Formula & Space group & Case & Method & Remark & Highest-frequency Γ mode without LO–TO splitting [cm^-1] & experiment \\
\hline
B1 lanthanum arsenide & - & (001) in-plane biaxial strain of -1.2% & CHGNet 0.3.0 (machine-learned potential) & without LO-TO splitting & 87 & - \\
AgCuBr2 & P3m1 & - & SevenNet-l3i5+D3(BJ) (machine-learned potential) & without LO-TO splitting & 184 & - \\
TiO2-II & Pbcn & +1% uniaxial strain along [001] & GFN1-xTB (tight binding) & without LO-TO splitting & 704 & unstrained TiO2 (rutile, P42/mnm): highest zone-centre phonon 826 cm⁻¹ (Raman-active B2g mode) \\
hafnium disulfide (HfS$_2$) & - & free-standing 2D crystal, +0.75% in-plane biaxial strain & MS2 & without LO-TO splitting & 327 & - \\
GaP & P63mc & on the lattice of InP & GFN1-xTB (tight binding) & without LO-TO splitting & 242 & unstrained GaP (zinc blende, F-43m): highest zone-centre phonon 367.3 cm⁻¹ (300 K, Raman scattering) \\
NaLaZr2O6 & P4/mmm & - & MACE-MPA-0+D3(BJ) (machine-learned potential) & without LO-TO splitting & 789 & - \\
dihafnium nitride (Hf$_2$N) & P4$_2$/mnm & (001) in-plane biaxial strain of +3.6% & PBEsol & without LO-TO splitting & 553 & - \\
Co2OS & P-6m2 & at 10 GPa & BLYP & without LO-TO splitting & 407 & - \\
indium oxyfluoride (InOF) & Fddd & applied [100]–[010] shear of +4.5% & PBEsol & without LO-TO splitting & 607 & - \\
CoNiSn$_4$ & P4/mmm & - & RPBE & without LO-TO splitting & 188 & - \\
HfO2 & P42/nmc & +4.5% shear strain between [001] and [100] & PET-OMat-S (machine-learned potential) & without LO-TO splitting & 664 & unstrained HfO2 (monoclinic, P21/c): highest zone-centre phonon 774 cm⁻¹ (highest Raman-active mode, Raman spectroscopy) \\
rock-salt LaSe & Fm-3m & - & PBEsol & without LO-TO splitting & 188 & - \\
PtInGa & F-43m & - & PET-OMAD-S (machine-learned potential) & without LO-TO splitting & 160 & - \\
Na$_3$BiO$_4$ & Cmmm & - & PBEsol & without LO-TO splitting & 554 & - \\
ZrN & P63/mmc & - & PET-OMat-S (machine-learned potential) & without LO-TO splitting & 427 & - \\
t-zirconia & - & uniaxial strain ∥ [001]: -1.2% & rigid-ion Morse (force field) & doubtful: this method may have relaxed the cell to another structure than the given one; without LO-TO splitting & 748 & unstrained ZrO2 (tetragonal, P42/nmc): highest zone-centre phonon 648 cm⁻¹ (powder, Raman spectroscopy) \\